Calculated properties

## trigonal Al₃PAs₂ (P3m1)
SevenNet-l3i5 (machine-learned potential) results
lowest optical phonon at the zone centre (negative if imaginary): 44.34 cm⁻¹

## orthorhombic AlAgS₂ (Pna2₁), pressurized to 2 GPa
PET-MAD-S 1.6 (machine-learned potential) results
volume: 20.7 Å³/atom
lab value: AlAgS2 (P3m1) at ambient pressure: volume = 18.14 Å³/atom (diffraction)

## orthorhombic Au₃Ag₃Pt₂ (Fmmm)
HSE12 results
density of states within about 0.4 eV of the Fermi level: 0.233 states/eV per atom
highest zone-centre vibration of the computed cell: 177.1 cm⁻¹

## NaCu2 (Fd-3m)
HSE06 results
density of states within about 0.2 eV of the Fermi level: 0.245 states/eV per atom
shear modulus (Hill average): 29.67 GPa
Young's modulus (Hill average): 75.31 GPa
elastic constant C11: 89.05 GPa
elastic constant C12: 37.09 GPa
elastic constant C44: 32.41 GPa

## NaHF2 (R-3m)
PET-MAD-S 1.6 (machine-learned potential) results
volume: 11.7 Å³/atom
lab value: volume = 11.98 Å³/atom (diffraction)

## tetragonal InB₃Sb₄ (P4̄m2)
SCAN results
density of states within about 0.2 eV of the Fermi level: 0.106 states/eV per atom

## orthorhombic MoScN₃ (Pmc2₁)
PBEsol results
bulk modulus: 172 GPa

## orthorhombic Al₂Co₂SiGe (Imma)
HSE06 results
calculated band gap: 0.00 eV

## trigonal Zr₂VSe₆ (P3̄1m)
HSE06+D3(BJ) results
remark: doubtful: the run may have ended in a false, metastable or unconverged electronic or spin state
net moment: 0.15 μB/atom

## tetragonal SnCd₃Te₄ (I4̄2m)
PBEsol results
remark: without LO-TO splitting
top optical phonon: 145 cm-1

## TiMoS3Te (P3m1), at 4 GPa
r2SCAN+D3(BJ) results
lattice constant a: 3.223 Å
lattice constant c: 12.42 Å
density: 5.464 g/cm³
mean distance to the nearest neighbour: 2.456 Å
mean distance from the Ti site to its 3 nearest neighbours: 2.337 Å

## tetragonal MgAs₂ (I4₁22)
PBEsol results
elastic constant C33: 85.70 GPa
elastic constant C44: 22.49 GPa
highest zone-centre vibration of the computed cell: 295.9 cm⁻¹
Poisson's ratio (Hill average): 0.324